Task: estimate the r2SCAN result for monoclinic SrAl2O4.
Answer: calculated band gap 4.9 eV
In experiments on it, the optical gap is 6.5 eV (onset of fundamental absorption in VUV spectra).

Q: What does PBEsol give for SrMnZnSb in P4/nmm (remark: not the ground state)?
A: The lowest optical phonon at the zone centre (negative if imaginary) is 40.70 cm⁻¹.

Task: estimate the r2SCAN result for MnSn in C2/m.
Answer: volume 20 Å³ per atom

Q: What does PBEsol give for SnGeSeTe in R-3m (R-3m ordered phase, 12% dissimilar pairs)?
A: The density of states within about 0.4 eV of the Fermi level is 0.118 states/eV per atom and the energy relative to the R-3m order with 25% unlike pairs is 1.414 meV/atom.

Task: estimate the HSE06+D3(BJ) result for β-tetrathiafulvalene (C6H4S4) (under an applied pressure of 2 GPa) (remark: doubtful: the cell isn't fully relaxed).
Answer: calculated smallest direct gap 2.407 eV

Q: What does LDA give for TiNiGeSi in Pmn21 (remark: doubtful: it includes the strain energy of another functional's geometry)?
A: The formation energy is -0.5 eV per atom.

Task: estimate the LDA result for C30H12O4 in P-1 (under an applied pressure of 8 GPa).
Answer: calculated band gap 1.1 eV
In experiments on C30H12O4 (P-1), the optical gap is 2.2 eV (film, UV-vis absorption onset).

Task: estimate the MACE-MPA-0 (machine-learned potential) result for Sn6C5Si5 in P3m1 (remark: without LO-TO splitting).
Answer: highest zone-center phonon 671 cm⁻¹

Task: estimate the GW (G0W0@HSE06) result for Cs2ZrI3Cl3 in Fmm2.
Answer: calculated band gap 4.3 eV

Task: estimate the r2SCAN+D3(BJ) result for BiSeI in P21/m.
Answer: electron effective mass 0.26 electron masses

Task: estimate the PET-OMat-S (machine-learned potential) result for Pb5CdSe6 in C2/m.
Answer: lowest optical phonon at the zone centre (negative if imaginary) 26.70 cm⁻¹

Task: estimate the PET-OMat-S (machine-learned potential) result for Ta5Sn2C3 in R-3m.
Answer: elastic constant C44 99.83 GPa, Poisson's ratio (Hill average) 0.297, longitudinal speed of sound in a polycrystal 4.760 km/s, transverse speed of sound in a polycrystal 2.557 km/s and elastic Debye temperature 346.1 K